With SevenNet-l3i5 (machine-learned potential), we obtain for Zr6PtSe2 (zirconium platinum selenide) (P-62m, no. 189) a V/N of 20.4 Å^3/atom.
Calculations on Ag3HfF7 (Cm) (-1.2% uniaxial strain along [100]) with r²SCAN yield a V/N of 14.3 Å^3/atom.
With rev-vdW-DF2, we obtain for NiGeS3 (P-31m, no. 162) a V/N of 18.5 Å^3/atom.
With MACE-MPA-0 (machine-learned potential), we obtain for CrPt3 intermetallic (P6_3/mmc, no. 194) a V/N of 14.9 Å^3/atom. Measurements on CrPt3 (Pm-3m) find a volume of 14.52 Å³/atom (diffraction).
With PET-OMAD-S (machine-learned potential), we obtain for BeHg2SSe2 (Imm2, no. 44) a V/N of 23.1 Å^3/atom.
With MACE-MPA-0 (machine-learned potential), we obtain for Cu4O3 (I41/amd) (+1.5% uniaxial strain along [100]) a V/N of 12.4 Å^3/atom. When unstrained Cu4O3 (I41/amd) is measured, the volume is 12.09 Å³/atom (diffraction).
Calculations on La2ScAlO6 (lanthanum scandium aluminum oxide) (R-3, no. 148) with GGA-PBEsol yield a V/N of 11.9 Å^3/atom.
Calculations on K2Li4SbAs (Pmm2, no. 25) ((001)-plane biaxial strain: +2.25%) with SCAN yield a V/N of 26.1 Å^3/atom.
With rSCAN, we obtain for CaSn2Te3 (calcium tin telluride) (P-3m1, no. 164) a V/N of 33.0 Å^3/atom.
Calculations on Fe2MnPd intermetallic (Fm-3m, no. 225) (under 15 GPa pressure) with SevenNet-l3i5 (machine-learned potential) yield a V/N of 11.8 Å^3/atom.
With r²SCAN, we obtain for Cs2CoF5 (cesium cobalt fluoride) (P4/mmm, no. 123) a V/N of 21.4 Å^3/atom.
With rVV10, we obtain for TiIr2Al (Fm-3m) a V/N of 14.8 Å^3/atom.